Calculated properties

CaCO3 in Pnma | PBE+D3(BJ) (remark: doubtful) | reciprocal of the direction-averaged inverse hole effective mass 2.890 m_0
ordered Mg2Hf0.5Ti0.5Se4 in P2221 | PBEsol+U | reciprocal of the direction-averaged inverse hole effective mass 0.544 m_0
ZnCr2S4 (zinc chromium sulfide) in Fd-3m, on the lattice of CdCr2S4 | PBE | reciprocal of the direction-averaged inverse hole effective mass 2.749 m_0 | maximum spin magnetic moment on a single atom 2.773 Bohr magnetons
ordered In0.25Sc0.75N in P-6m2 | RPBE | reciprocal of the direction-averaged inverse hole effective mass 0.297 m_0
cubic CsPbBr3 in Pm-3m, +1.6% uniaxial strain along [111], other dimensions held | PBE | reciprocal of the direction-averaged inverse hole effective mass 0.190 m_0 | total energy per atom referenced to zero strain 0.799 meV atom⁻¹ | uniaxial stress (tension positive) 0.374 GPa; vs lab value: unstrained CsPbBr3 (Pnma): hole mass = 0.26 m_e (angle-resolved photoelectron spectroscopy)
NaBiS2 (sodium bismuth sulfide) in R-3m, +0.8% biaxial strain in the (0001) plane | PW91 (remark: doubtful) | reciprocal of the direction-averaged inverse hole effective mass 0.808 m_0
ordered ScGa0.5Al0.5O3 in P-6m2 | r2SCAN | reciprocal of the direction-averaged inverse hole effective mass 1.157 m_0
Ge2AlTaO6 in Fm-3m | PBEsol (remark: doubtful) | reciprocal of the direction-averaged inverse hole effective mass 0.415 m_0
HfGeSi4N8 in R3m, -2% biaxial strain in the (10-10) plane | r2SCAN | reciprocal of the direction-averaged inverse hole effective mass 0.701 m_0
Sn5MgO6 (tin magnesium oxide) in P4mm, +0.8% biaxial strain in the (001) plane | r2SCAN+D3(BJ) | reciprocal of the direction-averaged inverse hole effective mass 1.426 m_0 | total energy per atom referenced to zero strain 1.155 meV atom⁻¹ | mean in-plane normal stress in the tension-positive convention 1.508 GPa
β-PbF2, +1.2% biaxial strain in the (001) plane | PBE (remark: doubtful) | reciprocal of the direction-averaged inverse hole effective mass 4.574 m_0
CuInS2 in P63/mmc | PBE (remark: doubtful) | reciprocal of the direction-averaged inverse hole effective mass 0.802 m_0; vs lab value: CuInS2 (roquesite, I-42d): hole mass = 1.3 m_e (Hall effect)
SrAl2Se4 (strontium aluminum selenide) in Cccm | r2SCAN (remark: doubtful) | reciprocal of the direction-averaged inverse hole effective mass 0.732 m_0
B2NP in P-6m2, at 4.5 GPa | rev-vdW-DF2 | reciprocal of the direction-averaged inverse hole effective mass 0.099 m_0
TaVO5 (tantalum vanadium oxide) in Pmn21, on the lattice of TaNbO5 | SCAN | reciprocal of the direction-averaged inverse hole effective mass 2.448 m_0
Zr3GeO8 in Amm2 | PBEsol (remark: doubtful) | reciprocal of the direction-averaged inverse hole effective mass 1.628 m_0
YAl5N6 (yttrium aluminum nitride) in C2/m | rev-vdW-DF2 | reciprocal of the direction-averaged inverse hole effective mass 0.503 m_0
AlBAs2 in R3m, +3.6% uniaxial strain along [1-100] | GLLB-SC | reciprocal of the direction-averaged inverse hole effective mass 0.184 m_0
ordered SbAl0.5Ga0.5N2 in Pm | vdW-DF-cx | reciprocal of the direction-averaged inverse hole effective mass 1.167 m_0
cubic perovskite MgZrO3 | revPBE (remark: doubtful) | reciprocal of the direction-averaged inverse hole effective mass 1.637 m_0
ordered Ge0.5Si0.5O2 in Cmmm, +1.6% uniaxial strain along [100], other dimensions held | PBE | reciprocal of the direction-averaged inverse hole effective mass 1.302 m_0
InScZnO4 (indium scandium zinc oxide) in R3m | LAK | reciprocal of the direction-averaged inverse hole effective mass 2.014 m_0
ordered W0.25Mo0.75S1.5Se0.5 in P-6m2, +1.5% uniaxial strain along [11-20] | GFN1-xTB (tight binding) | reciprocal of the direction-averaged inverse hole effective mass 1.167 m_0 | total energy per atom referenced to zero strain 1.800 meV atom⁻¹ | uniaxial stress (tension positive) 2.087 GPa
ordered Sn0.25Ge0.25Si0.5O2 in Imm2, +1% uniaxial strain along [010] | r2SCAN | reciprocal of the direction-averaged inverse hole effective mass 1.382 m_0 | total energy per atom referenced to zero strain 1.110 meV atom⁻¹ | uniaxial stress (tension positive) 4.340 GPa
Ba2TiSnO6 (barium titanium tin oxide) in P4/mmm | r2SCAN (remark: doubtful) | reciprocal of the direction-averaged inverse hole effective mass 1.451 m_0
PbCdSe2 (lead cadmium selenide) in Cm, on the lattice of PbZnSe2 | r2SCAN+rVV10 | reciprocal of the direction-averaged inverse hole effective mass 0.257 m_0
TiSiO4 in P2, -1.5% biaxial strain in the (100) plane | PBEsol (remark: doubtful) | reciprocal of the direction-averaged inverse hole effective mass 2.401 m_0
TaVSe5 (tantalum vanadium selenide) in Pm, +2% biaxial strain in the (001) plane | GLLB-SC | reciprocal of the direction-averaged inverse hole effective mass 1.363 m_0
α-quartz SiO2 in P3121, +0.75% biaxial strain in the (0001) plane | PBE+D4 (remark: doubtful) | reciprocal of the direction-averaged inverse hole effective mass 3.485 m_0
ordered ScIn0.5Ga0.5Se3 in R3 | PBEsol | reciprocal of the direction-averaged inverse hole effective mass 0.763 m_0 | Voigt–Reuss–Hill shear modulus 22.27 GPa | Young's modulus E in the Hill approximation 60.34 GPa | stiffness matrix element C11 102.8 GPa | stiffness matrix element C12 59.24 GPa
Li6NbAsO8 in P2, +3% uniaxial strain along [010] | vdW-DF-C09 | reciprocal of the direction-averaged inverse hole effective mass 1.918 m_0 | total energy per atom referenced to zero strain 3.525 meV atom⁻¹ | uniaxial stress (tension positive) 4.027 GPa
YNbO4 in P-4m2, at 20 GPa | SCAN | reciprocal of the direction-averaged inverse hole effective mass 1.183 m_0